Calculated properties

monoclinic C10H12N2 (Cc), under 1.5 GPa pressure / rVV10 / atomic volume: 8 Å^3/atom [measured: C10H12N2 (Cc) at ambient pressure: volume 8.86 Å³/atom (100 K, diffraction)]
trigonal BaFeRhO6 (P312) / r2SCAN / maximum local spin moment: 2.196 μB